DFT results

| formula | space group | system | functional | remark | ω_max(Γ) [cm-1] | experimental value |
|---|---|---|---|---|---|---|
| lead monoselenide (PbSe) | - | two-dimensional structure | GFN1-xTB (tight binding) | without LO-TO splitting | 200 | - |
| aluminum orthotantalate (AlTaO4) | Cmmm, orthorhombic | - | PBEsol | without LO-TO splitting | 843 | - |
| Bi2 Ge1 Te4 | R-3m, rhombohedral | -1% (0001) biaxial strain | GFN1-xTB (tight binding) | without LO-TO splitting | 184 | unstrained Bi2 Ge1 Te4 (R-3m): highest zone-centre phonon = 159.8 cm⁻¹ (single crystal, 4 K, Raman scattering) |
| Pd4Al3Pb intermetallic | R3, rhombohedral | - | PET-MAD-S 1.6 (machine-learned potential) | without LO-TO splitting | 303 | - |
| strontium zirconium titanium oxide Sr2ZrTiO6 | Fm-3m, cubic | - | PBEsol | without LO-TO splitting | 844 | - |
| MgSnO3 | R3m | +2% biaxial strain in the (0001) plane, other dimensions held | rev-vdW-DF2 | without LO-TO splitting | 627 | - |
| chalcopyrite CGSe | - | -1.5% (001) biaxial strain | PBE | without LO-TO splitting | 236 | unstrained CuGaSe2 (chalcopyrite, I-42d): highest zone-centre phonon = 273 cm⁻¹ (single crystal, E mode, Raman) |
| carborundum (SiC) | Pmma, orthorhombic | - | GFN1-xTB (tight binding) | doubtful: it relaxed to a cell whose proportions differ from the given one's by over 8%; without LO-TO splitting | 1038 | SiC (3C (zinc blende), F-43m): highest zone-centre phonon = 797.5 cm⁻¹ (292 K, FTIR reflectance) |
| CsCl-type IrAl | - | - | LDA | without LO-TO splitting | 296 | - |
| iron cobalt nitride Fe2Co2N | P4/mmm, tetragonal | - | MACE-MPA-0 (machine-learned potential) | without LO-TO splitting | 595 | - |
| MgSnSi2O7 | C2 | - | rigid-ion Morse (force field) | without LO-TO splitting | 1002 | - |
| potassium aluminium tetrafluoride (KAlF4) | I-4m2, tetragonal | - | PBE | without LO-TO splitting | 759 | - |
| C1 O4 Si1 | C2, monoclinic | - | MACE-MPA-0+D3(BJ) (machine-learned potential) | without LO-TO splitting | 1783 | - |
| C3 Ge2 Si5 | Imm2, orthorhombic | - | PET-MAD-S 1.6 (machine-learned potential) | without LO-TO splitting | 816 | - |
| Mo1 S1 Se1 | - | two-dimensional structure, uniaxially strained by +3.6% along a shortest lattice vector, transverse dimensions unchanged | Stillinger-Weber (force field) | without LO-TO splitting | 489 | - |
| Cd4SnSeTe4 | R3m | - | PET-OMAD-S (machine-learned potential) | without LO-TO splitting | 140 | - |
| ordered AlAs0.75P0.25 | P3m1, trigonal | - | PBEsol | without LO-TO splitting | 428 | - |
| Ca1 Hf1 O2 S1 | P4/mmm, tetragonal | external pressure of 9 GPa | SevenNet-l3i5 (machine-learned potential) | without LO-TO splitting | 567 | - |
| MoRh | R-3m | - | PBE | without LO-TO splitting | 182 | - |
| barium monoselenide (BaSe) | Fm-3m, cubic | in the unit cell of BaTe | PBE | without LO-TO splitting | 55 | - |
| Sn2GeSiO8 | Cmm2 | - | MACE-MPA-0 (machine-learned potential) | without LO-TO splitting | 800 | - |
| zinc telluride (ZnTe) | P6_3mc, hexagonal | - | PBEsol | without LO-TO splitting | 196 | ZnTe (zinc blende, F-43m): highest zone-centre phonon = 177 cm⁻¹ (single crystal, 300 K, off-resonance Raman) |
| C1 Si1 Zr2 | Pmmn, orthorhombic | - | PET-OMat-S (machine-learned potential) | without LO-TO splitting | 555 | - |
| ordered CdTe0.5S0.5 | P-4m2, tetragonal | - | Stillinger-Weber (force field) | without LO-TO splitting | 362 | - |